According to DFT-LDA, the TaNiAl2 (100) surface (space group I-4m2) (3.8 Å thick layer) has a work function of 4.21 eV.

When Te (P3121) is measured, the work function is 4.7 eV (polycrystal, preferred literature value). At the HSE03 level, the (0001) surface of trigonal Te (space group P3121) (13.9 Å film) shows a work function of 4.70 eV.

At the DFT-LDA level, the (001) surface of MnZnTe2 (space group Pnnm) (4.2 Å film) shows a work function of 5.13 eV.

At the r2SCAN meta-GGA level, the CrB-type CaSi (001) surface (3.9 Å thick layer) shows a work function of 2.82 eV.

Experimentally, the (110) surface of Fe (Im-3m) has a work function of 5.05 eV (bcc, single crystal, (110) face). At the BLYP level, the alpha-Fe (110) surface (4.0 Å thick layer) shows a work function of 4.15 eV.

According to DFT (PBE), the LiAuAsCl (010) surface (space group Pmmn) (14.3 Å thick layer) has a work function of 4.87 eV.

According to r2SCAN meta-GGA, the ε-Au3In (100) surface (4.7 Å thick layer) has a work function of 4.62 eV.

At the DFT (PBE) level, the PtSeTe (11-20) surface (space group P3m1) (9.8 Å thick layer) shows a work function of 4.64 eV.

At the r2SCAN meta-GGA level, the (100) surface of Co2C (space group Pnnm) (8.6 Å film) (remark: doubtful) shows a work function of 4.41 eV.

According to DFT (PBE), the cubic Na3Bi (110) surface (13.4 Å thick layer) has a work function of 3.52 eV.

At the r2SCAN meta-GGA level, the WCrGe2Si2 (010) surface (space group Amm2) (6.9 Å thick layer) (remark: doubtful) shows a work function of 4.31 eV.

According to DFT (PBE), the HfTi2N3 (10-10) surface (space group P-3m1) (5.4 Å thick layer) has a work function of 4.12 eV.

In experiments on the (110) surface of Mo (Im-3m), the work function is 4.95 eV ((110) face). According to DFT (PBEsol), the Mo (110) surface (space group Im-3m) (6.6 Å thick layer) has a work function of 4.79 eV.

At the DFT (PBE) level, the (010) surface of TaW2 (space group Fmmm) (6.9 Å film) shows a work function of 4.85 eV.

According to r2SCAN meta-GGA, the ThRh2 (10-10) surface (space group P63/mmc) (16.2 Å thick layer) has a work function of 3.33 eV.

At the DFT (PBEsol) level, the (11-20) surface of AgIn (space group P-6m2) (4.8 Å film) shows a work function of 4.38 eV.

At the r2SCAN meta-GGA level, the (110) surface of Ti2RuCu (space group P4/mmm) (6.5 Å film) shows a work function of 4.38 eV.

According to PW91, the TaNbAsP (010) surface (space group Imm2) (5.2 Å thick layer) has a work function of 4.50 eV.

At the DFT-LDA level, the NiAs-type CrSb (11-20) surface (space group P63/mmc) (4.0 Å thick layer) shows a work function of 5.32 eV.

At the DFT (PBE) level, the (11-20) surface of NiAs-type TiAs (space group P63/mmc) (5.4 Å film) shows a work function of 4.18 eV.

At the DFT (PBE) level, the (0001) surface of HfZr3 (space group P63/mmc) (10.2 Å film) shows a work function of 4.25 eV.

At the WC level, the ZrVSi2 (100) surface (space group Pmn21) (7.3 Å thick layer) shows a work function of 3.99 eV.

According to DFT (PBE), a slab cut parallel to the (001) plane of CuAuSn (ca. 13 Å thick, outermost tin exchanged for silicon) has a work function of 4.76 eV.

According to DFT (PBEsol), the MgSc2Ga2 (100) surface (space group P4/mbm) (7.2 Å thick layer) has a work function of 3.71 eV.

According to PBEsol+D3, substitutional Sb on the Te site (site 4 of 4) in a sheet of Ga3Te2Se (on 1 of 12 sublattice sites) has a work function of 5.07 eV.

Experimentally, V2O3 (R-3c) has a work function of 4.9 eV (average for clean surface). At the DFT (PBEsol) level, the (0001) surface of corundum V2O3 (space group R-3c) (4.7 Å film) shows a work function of 3.25 eV.

According to DFT (PBEsol), the (001) surface of Pd4Se (space group P-421c) (5.6 Å film) has a work function of 4.96 eV.

According to DFT (PBE), the (110) surface of TaW (space group Pm-3m) (6.9 Å film) has a work function of 4.76 eV.

According to DFT (PBEsol), the TiAl2 (010) surface (space group Cmmm) (6.0 Å thick layer) has a work function of 4.32 eV.

At the DFT (PBEsol) level, the (110) surface of VTaC2 (space group P4/mmm) (4.3 Å film) shows a work function of 3.67 eV.

At the HSE06 hybrid DFT level, the (11-20) surface of PbSnTe2 (space group R-3m) (6.8 Å film) (remark: doubtful: the step to a band edge, which was taken from another method's bands, may not hold here) shows a work function of 4.47 eV.

According to rev-vdW-DF2, a sheet of TaMoO4 (space group Pm) (1 layer) has a work function of 7.53 eV.